Cs2TeBr6 (I4/mmm, tetragonal); evGW@r²SCAN; calculated energy gap 4.06 eV [experiment: Cs2TeBr6 (Fm-3m): optical gap 1.9 eV (powder, absorption edge)]
CrNi4 (I4/m, tetragonal); HSE06 hybrid DFT; mean atomic volume 10.4 Å3/atom
CaCd2In (Fm-3m, cubic); DFT-LDA (remark: doubtful: it includes the strain energy of another functional's geometry); formation energy from the elements -0.31 eV per atom
Mo2PtNi (Pmm2, orthorhombic); HSE06 hybrid DFT (remark: without LO-TO splitting); maximum zone-center phonon frequency (no LO-TO splitting) 240 cm⁻¹
Rb2Li2SnO4 (C2/m, monoclinic); TASK; harmonic mean of the directional hole effective masses 2.196 mₑ
CdZnPb2Bi4 (I-4, tetragonal); PET-OMAD-S (machine-learned potential); formation energy from the elements 0.18 eV per atom
Ir4PdPt3 (I4/mmm, tetragonal); r²SCAN+rVV10; formation energy from the elements 0.14 eV per atom
ZrTiSe2Te2 (P3m1, trigonal), uniaxial strain ∥ [11-20]: -1%; r²SCAN+D3(BJ); length of lattice vector a 3.770 Å; c-axis lattice parameter 12.92 Å; crystallographic density Dx 5.801 g/cm^3; average nearest-neighbour interatomic distance 2.683 Å; distance from tellurium to the closest atom in its first coordination shell 2.799 Å; d_max from Te to its first coordination shell 2.895 Å
ScAsO4 (P2_1/c, monoclinic); DFT (PBEsol); S-wave velocity of the polycrystalline material 4.799 km s⁻¹; Debye characteristic temperature from elastic data 726.2 K
CaScPt2Al (I-4m2, tetragonal); DFT (PBEsol); basal-plane ρλ 15.71 10⁻¹⁶ Ω m²; ρ0λ along c 15.78 10⁻¹⁶ Ω m²; ν (Hill average) 0.381; longitudinal wave velocity of the polycrystalline aggregate 4.087 km s⁻¹; S-wave velocity of the polycrystalline material 1.790 km s⁻¹; Debye characteristic temperature from elastic data 221.6 K
TiRuO3 (R-3, rhombohedral); HSE06 hybrid DFT; calculated energy gap 1.63 eV
ZrPtIn5 (P4/mmm, tetragonal); PET-MAD-S 1.6 (machine-learned potential); formation energy from the elements -0.39 eV per atom
Y3SnC (Pm-3m); PET-OMAD-S (machine-learned potential) (remark: without LO-TO splitting); maximum zone-center phonon frequency (no LO-TO splitting) 401 cm⁻¹
Ba3InO (Pm-3m); DFT (PBEsol); mean atomic volume 31.8 Å3/atom
MoRu3Co2 (P-6m2); rMS-RPBEl; mean atomic volume 13.0 Å3/atom
SrNbO3 (I4/mcm, tetragonal); DFT-LDA; electronic density of states near the Fermi level (within about 0.4 eV) 0.259 states/eV per atom
TaAlRu3 (Cmcm, orthorhombic); r2SCAN meta-GGA; length of lattice vector a 4.305 Å; b lattice parameter 15.59 Å; c-axis lattice parameter 4.302 Å; crystallographic density Dx 11.76 g/cm^3; average nearest-neighbour interatomic distance 2.607 Å
Mn2Ge (P6_3/mmc, hexagonal), under +4.5% shear between [0001] and [11-20]; HSE06 hybrid DFT; calculated energy gap 0.00 eV
TaV2Mo3 (Cmmm, orthorhombic); PET-MAD-S 1.6 (machine-learned potential); polycrystalline shear modulus in the Voigt-Reuss-Hill approximation 68.22 GPa; isotropic Young's modulus in the Voigt–Reuss–Hill (VRH) scheme 180.9 GPa; ν (Hill average) 0.326; longitudinal wave velocity of the polycrystalline aggregate 5.065 km s⁻¹; S-wave velocity of the polycrystalline material 2.575 km s⁻¹; Debye characteristic temperature from elastic data 345.7 K
CuAgHgSnS4 (I-4); DFT-LDA; formation energy from the elements -0.37 eV per atom
Ba3NiO4 (R-3c, rhombohedral), uniaxial strain ∥ [11-20]: -2.4%; rigid-ion Morse (force field); mean atomic volume 18.7 Å3/atom
Sr2Mg2SiGe (P4mm, tetragonal); rSCAN (remark: doubtful: it includes the strain energy of another functional's geometry); formation energy from the elements -0.55 eV per atom
Cu2CdHfSe2Te2 (Fmm2, orthorhombic); DFT-LDA; calculated energy gap 0.68 eV
ScZrGa4 (F-43m); r²SCAN+SOC; electronic density of states near the Fermi level (within about 0.2 eV) 0.397 states/eV per atom